compound	space group	measured	method	V/N [Å³ per atom]
BeCl2	I213	BeCl2 (Ibam): volume = 22.58 Å³/atom (diffraction)	r²SCAN0	27
LiAlAsCl7	P6_3mc	-	r²SCAN+D4	28
Ni8O9	P-1	-	r²SCAN+U	9
CaRhPdB2	F222	-	r²SCAN	15
Tl2HgO2	P-3m1	-	GGA-PBEsol	22
CaFeF5	C2/c	CaFeF5 (P21/c): volume = 14.11 Å³/atom (diffraction)	r²SCAN+U+rVV10	14
SrAgBi	P6_3mc	SrAgBi (P63/mmc): volume = 29.10 Å³/atom (diffraction)	r²SCAN	30
ThCo2Sn2	I4/mmm	-	r²SCAN	20
RbSnF3	P63mc	RbSnF3 (P21/c): volume = 20.64 Å³/atom (296 K, diffraction)	GGA-PBEsol	28
Ba2BiInS5	Cmc21	volume = 27.36 Å³/atom (293 K, diffraction)	r²SCAN	28
Ti3NbC2	R-3m	-	r²SCAN	13
half-Heusler VRuSb	F-43m	-	r²SCAN+rVV10	18
Tl3CdSbO5	C2/m	-	r²SCAN+rVV10	19
YZr2CuGa2	Cmcm	-	r²SCAN	20
Mg5S3Cl4	C2/m	-	r²SCAN	20
NaCl-type lanthanum monoarsenide	-	volume = 29.09 Å³/atom (diffraction)	GGA-PBE	30
D022 VAl3	I4/mmm	-	r²SCAN	14
Ba3CaP2Cl2	Cm	-	r²SCAN+rVV10	32
Tl3CoCl5	I4/mcm	volume = 28.62 Å³/atom (diffraction)	r²SCAN+U	28
MoCrB4	R3m	-	r²SCAN	8
Lu2Y6Ge3I8	P2/m	-	r²SCAN+rVV10	33
Ba2CrNpO6	P4/mmm	-	r²SCAN	15
HfOF	I4_1md	-	r²SCAN	13
NiV3S6	C2/c	-	r²SCAN	17